Computed values

## CoWGe (P3<sub>1</sub>12)
GGA-PBEsol results
volume: 13.5 Å³ per atom

## NbVLi<sub>2</sub>O<sub>6</sub> (R-3)
GGA-PBEsol results
energy of formation: -2.47 eV per atom

## Hf<sub>5</sub>Ta<sub>3</sub>Si<sub>8</sub> (Pmm2)
PET-OMat-S (machine-learned potential) results
energy of formation: -0.36 eV per atom

## wurtzite cadmium telluride (P6<sub>3</sub>mc), -3% biaxial strain in the (0001) plane
LDA results
mean electron mass: 0.06 electron masses
experimental value: unstrained CdTe (phase not stated): electron mass 0.096 m_e (zone-centre band edge, estimated for 0 K)

## alpha-gallium oxide
GGA-PBEsol results
remark: without LO-TO splitting
top optical phonon: 670 cm⁻¹
experimental value: Ga2O3 (corundum, R-3c): highest zone-centre phonon 686.7 cm⁻¹ (film, Raman scattering)

## GeSi<sub>2</sub>O<sub>6</sub> (C2)
r²SCAN results
volume: 12.9 Å³ per atom

## NbTaLuLaO<sub>8</sub> (P2), +1% biaxial strain in the (010) plane
MACE-MPA-0 (machine-learned potential) results
volume: 13.3 Å³ per atom

## ordered YSc<sub>1.5</sub>In<sub>0.5</sub>N<sub>3</sub> (Cm)
GGA-PBE results
mean electron mass: 0.26 electron masses

## In<sub>3</sub>Au<sub>2</sub>Sb (R3m), -1% biaxial strain in the (0001) plane
GGA-PBEsol results
volume: 23.7 Å³ per atom

## RbCuVN2 (P-4m2)
GGA-PBEsol results
volume: 15.8 Å³ per atom

## ZnNa<sub>2</sub>Te<sub>2</sub> (P2<sub>1</sub>/c)
GGA-PBE results
mean electron mass: 0.17 electron masses

## Mn3Fe3Ga2 (Amm2)
GGA-PBEsol results
longest distance from Mn to its first shell of neighbours: 2.663 Å

## Al<sub>2</sub>InSb<sub>3</sub> (I-4m2)
PET-MAD-S 1.6+D3(BJ) (machine-learned potential) results
energy of formation: -0.21 eV per atom

## SnCu<sub>2</sub>O<sub>3</sub> (Cc)
GGA-PBE results
remark: doubtful: the gap is so narrow that the bands may be inverted
hole mass (harmonic mean over directions): 5.324 m_e

## ordered Ta<sub>0.4</sub>Nb<sub>0.6</sub>P (C2/m)
r²SCAN results
mean distance from the P site to its first shell of neighbours: 2.651 Å

## GeHf<sub>2</sub>N<sub>4</sub> (R3m)
rev-vdW-DF2 results
computed smallest direct gap: 0.623 eV

## Pb<sub>5</sub>C<sub>3</sub>Ge<sub>2</sub> (P3m1), at 4.5 GPa
MACE-MPA-0 (machine-learned potential) results
volume: 21.8 Å³ per atom

## lanthanum aluminate (R3m)
GGA-PBEsol results
volume: 13.4 Å³ per atom
experimental value: LaAlO3 (Pm-3m): volume 11.11 Å³/atom (diffraction)

## Heusler Pd<sub>2</sub>LiGe (Fm-3m)
r²SCAN results
density of states within about 0.2 eV of the Fermi level: 0.415 states/eV per atom
mean Fermi velocity: 7.699 10⁵ m/s

## ordered W<sub>0.75</sub>Mo<sub>0.25</sub>C (Amm2)
LAK results
remark: doubtful: it includes the strain energy of another functional's geometry
energy of formation: -0.12 eV per atom

## Fe<sub>6</sub>ScGe<sub>6</sub> (P6/mmm)
PET-OMat-S (machine-learned potential) results
volume: 13.8 Å³ per atom
experimental value: volume 13.66 Å³/atom (diffraction)

## cubic perovskite RbZnF3 (Pm-3m), +0.75% shear strain between [110] and [001]
GW (G0W0@PBE) results
computed smallest direct gap: 8.351 eV

## Cd2SnGeO6 (R3), on the lattice of Zn2SnGeO6
GGA-PBEsol results
bulk modulus: 264 GPa

## gamma-magnesium hydride, started as Pbcn
vdW-DF results
energy relative to the rutile structure: 4.02 meV/atom